r2SCAN+rVV10 run on rhombohedral Mg4SrSb2Te2 (space group R-3m) finished: effective electron mass mn* in the direction of lowest mass = 0.29 m_e, electron effective mass in the heaviest direction = 1.18 m_e, electron effective mass for density of states calculations = 1.86 m_e, vertical energy gap from the conduction band edge to the next band up = 0.30 eV, minimum energy separation to the next conduction band for states near the CBM = 0.09 eV, mh* along the lightest direction = 0.76 m_e
r2SCAN+rVV10 run on tetragonal YVO4 (yttrium orthovanadate) (space group I4_1/amd) finished: low-frequency dielectric constant = 11; vs measured: static permittivity 9.9 (polycrystal, microwave dielectric measurement)
r2SCAN+rVV10 run on tetragonal BeLiP (space group P4/nmm) finished: ρ = 2.01 g/cm^3, energy relative to competing phases = -127 meV/atom, cohesive energy per atom = 3.68 eV per atom; vs measured: density 1.98 g/cm³ (anti-PbFCl type)
HSE06+D3 run on hexagonal Al3ZnLiAs4 (space group P6_3mc) finished: formation energy = -0.5 eV per atom